Formula & Symmetry & Case & Method & Remark & Result & experimental value \\
\hline
AlB2-type holmium diboride & - & - & AM05 & - & volume per atom 11.6 Å³/atom & volume 11.85 Å³/atom (diffraction) \\
melilite-type Sr2CdGe2OS6 & - & - & vdW-DF3-opt2 & - & enthalpy of formation -1.30 eV/atom & - \\
galena (lead sulfide) & - & - & DFT (LDA) & - & enthalpy of formation -0.55 eV/atom & formation enthalpy -98 kJ/mol (298 K) \\
cubic strontium titanate & - & - & r2SCANh & - & stiffness matrix element C33 364 GPa; stiffness matrix element C44 127 GPa; stiffness matrix element C66 127 GPa & C44 123.6 GPa (cubic, single crystal) \\
Ag2MoO4 & Fd-3m & on the r2SCAN structure & r2SCAN with independent particles and HSE06's gap & - & ε_inf 4.81 & - \\
Tl2SeO4 & Pnma & - & BLYP & it relaxed far from the starting structure & enthalpy of formation -0.85 eV/atom & formation enthalpy -151 kcal/mol (298 K) \\
kotoite-type magnesium orthoborate & - & - & HSE06+D3 & - & calculated direct gap E_g^dir 7.88 eV & - \\
marcasite-type ruthenium diantimonide & - & - & DFT-r2SCAN & - & lattice parameter along the a axis 5.979 Å; length of lattice vector b 6.714 Å; c 3.214 Å & a = 5.951, b = 6.674, c = 3.179 Å (diffraction, on the paper's own axes) \\
ytterbium telluride & Fm-3m & - & optB88-vdW & - & lattice parameter along the a axis 6.274 Å & a = 6.36 Å \\
SnP2S6 & R3 & on the r2SCAN+rVV10 structure & r2SCAN0 & - & calculated direct gap E_g^dir 3.25 eV & - \\
chalcopyrite cadmium germanium phosphide & - & - & MS2 & - & enthalpy of formation -0.10 eV/atom & formation enthalpy -97.2 kJ/mol \\
tetrapotassium hexaniobate & Pna21 & - & RPBE & - & enthalpy of formation -2.46 eV/atom & - \\
Sr3Cu2Sc2O5S2 & I4/mmm & - & BEEF-vdW & - & enthalpy of formation -2.46 eV/atom & - \\
strontiofluorite (strontium fluoride) & - & - & DFT-r2SCAN & - & modulus of elasticity in shear (isotropic) 35.6 GPa; isotropic modulus of elasticity E 92.0 GPa; isotropic transverse contraction ratio 0.294; stiffness matrix element C11 128 GPa; stiffness matrix element C12 47.9 GPa; stiffness matrix element C13 47.9 GPa & shear modulus 34.6 GPa (fluorite, single crystal), Young's modulus 85 GPa (single crystal), Poisson's ratio 0.29 (cubic, polycrystal, 293 K), C11 128.2 GPa (fluorite, single crystal, 77 K, ultrasonic), C12 44.6 GPa (at room temperature, on a single crystal) \\
wurtzite zinc sulfide & - & - & vdW-DF2 & - & volume per atom 21.7 Å³/atom & volume 19.81 Å³/atom (diffraction) \\
wolframite-type MgWO4 & P2/c & - & DFT-r2SCAN & - & enthalpy of formation -2.65 eV/atom & formation enthalpy -1533.9 kJ/mol (monoclinic, 298 K) \\
TaFe2 & P63/mmc & - & DFT-HSE06 & - & magnetization M 1.63 μB/atom & - \\
hauerite (manganese disulfide) & Pa-3 & - & RPBE & - & bulk modulus B_0 49 GPa & bulk modulus 76 GPa (hauerite, powder, isothermal, static compression) \\
Na2CdGe2S6 & Cc & - & vdW-DF2 & - & lattice parameter along the a axis 7.413 Å; length of lattice vector b 12.982 Å; c 12.030 Å; angle β between lattice vectors a and c 97.87 deg & - \\
barite (barium sulfate) & - & - & HSEsol & - & modulus of elasticity in shear (isotropic) 17.5 GPa; isotropic modulus of elasticity E 47.8 GPa; isotropic transverse contraction ratio 0.366; stiffness matrix element C11 100 GPa; stiffness matrix element C12 51.5 GPa; stiffness matrix element C13 37.3 GPa & shear modulus 22.3 GPa (barite, isotropic polycrystal average), Young's modulus 57.8 GPa (barite, polycrystal, natural massive barite), Poisson's ratio 0.33 (barite, isotropic polycrystal average) \\
CsBiGeS4 & P21/c & - & LAK & - & volume per atom 31.0 Å³/atom & volume 28.72 Å³/atom (153 K, diffraction) \\
O'3-sodium nickel oxide & C2/m & - & LAK & - & enthalpy of formation -1.55 eV/atom & - \\
spinel cadmium chromite & Fd-3m & - & PBE+D3 & - & Cr spin moment 2.36 μB & - \\
rock-salt calcium telluride & Fm-3m & structure relaxed with r2SCAN+rVV10 & LC-ωPBE & - & calculated direct gap E_g^dir 8.19 eV & - \\
rutile germanium dioxide & - & - & PET-OMat, Reuss's bound at 300 K, on a structure that the potential relaxed and DFT didn't & - & bulk modulus B_0 174 GPa & bulk modulus 265 GPa (rutile type, K' fixed at 4, high-pressure X-ray diffraction) \\
α-germanium monosulfide & - & - & B3LYP & - & volume per atom 27.5 Å³/atom & volume 20.48 Å³/atom (diffraction) \\
sillenite Bi12GeO20 & - & - & PBE+D3 & of the electrons alone, at long wavelengths & refractive index (RI) 2.52; birefringence Δn 0.000 & refractive index 2.55 \\
hexagonal lanthanum oxysulfide & - & - & B3LYP & - & lattice parameter along the a axis 4.091 Å; c 7.040 Å & a = 4.052, c = 6.946 Å (hexagonal, powder, XRD Rietveld refinement) \\
SrGa2O4 & P21/c & - & r2SCAN+D4 & - & enthalpy of formation -2.49 eV/atom & - \\
La4FeSb2S10 & Pbcm & - & r2SCAN+D3 & - & Fe spin moment 3.16 μB & - \\
full-Heusler Ni2HfSn & - & - & BLYP & - & lattice parameter along the a axis 6.382 Å & a = 6.24 Å (diffraction) \\
Pt2Si & I4/mmm & - & HSE06+D3 & - & lattice parameter along the a axis 3.901 Å; c 5.815 Å & a = 3.93, c = 5.91 Å (tetragonal) \\